Calculated properties

Sm4MgGa6Al6 in Im-3m by r²SCAN, at 300 K with vibrations -> equilibrium volume at 300 K (r2SCAN + phonons) 20.24 Å3/atom
YAgO2 in P63/mmc by r²SCAN, at 300 K with vibrations -> equilibrium volume at 300 K (r2SCAN + phonons) 16.60 Å3/atom
cubic Laves phase Co$_2$Y in No. 227 by r²SCAN, at 300 K with vibrations -> equilibrium volume at 300 K (r2SCAN + phonons) 15.67 Å3/atom [expt.: volume = 15.65 Å³/atom (diffraction)]
Ba7Cl2F12 in P-6 by r²SCAN, at 300 K with vibrations -> equilibrium volume at 300 K (r2SCAN + phonons) 19.88 Å3/atom
tetragonal ordered Mg$_{0.5}$Cd$_{0.5}$SiAs$_2$ in No. 82 by r²SCAN, at 300 K with vibrations -> equilibrium volume at 300 K (r2SCAN + phonons) 23.82 Å3/atom
orthorhombic KC$_4$ in No. 71 by r²SCAN+rVV10, at 300 K with vibrations -> equilibrium volume at 300 K (r2SCAN + phonons) 19.45 Å3/atom
trigonal CaAs$_2$O$_6$ in No. 162 by r²SCAN, at 300 K with vibrations -> equilibrium volume at 300 K (r2SCAN + phonons) 11.61 Å3/atom
MgSiAs2 in Pna21 by r²SCAN, at 300 K with vibrations -> equilibrium volume at 300 K (r2SCAN + phonons) 23.67 Å3/atom
cubic Sc$_2$ZnS$_4$ in No. 227 by r²SCAN, at 300 K with vibrations -> equilibrium volume at 300 K (r2SCAN + phonons) 20.82 Å3/atom
Pd3USe4 in Pm-3n by r²SCAN, at 300 K with vibrations -> equilibrium volume at 300 K (r2SCAN + phonons) 21.70 Å3/atom
trigonal BiLiSe$_2$ in No. 164 by r²SCAN+rVV10, at 300 K with vibrations -> equilibrium volume at 300 K (r2SCAN + phonons) 24.74 Å3/atom
cubic Al$_6$Ga$_6$MgTb$_4$ in No. 229 by r²SCAN, at 300 K with vibrations -> equilibrium volume at 300 K (r2SCAN + phonons) 19.61 Å3/atom
Al8Si15As9 in P-4m2 by r²SCAN, at 300 K with vibrations -> equilibrium volume at 300 K (r2SCAN + phonons) 21.65 Å3/atom
cubic PdRuAs$_6$ in No. 201 by r²SCAN, at 300 K with vibrations -> equilibrium volume at 300 K (r2SCAN + phonons) 19.69 Å3/atom
orthorhombic Al$_2$CdS$_4$ in No. 74 by r²SCAN, at 300 K with vibrations -> equilibrium volume at 300 K (r2SCAN + phonons) 24.30 Å3/atom [expt.: Al2CdS4 (I-4): volume = 22.82 Å³/atom (diffraction)]
rhombohedral GeP$_3$ in No. 166 by r²SCAN+rVV10, at 300 K with vibrations -> equilibrium volume at 300 K (r2SCAN + phonons) 18.02 Å3/atom [expt.: volume = 17.81 Å³/atom (diffraction)]
Sc3Ni2Os4 in Cmcm by r²SCAN, at 300 K with vibrations -> equilibrium volume at 300 K (r2SCAN + phonons) 15.70 Å3/atom
LaAgO2 in R-3m by r²SCAN, at 300 K with vibrations -> equilibrium volume at 300 K (r2SCAN + phonons) 19.54 Å3/atom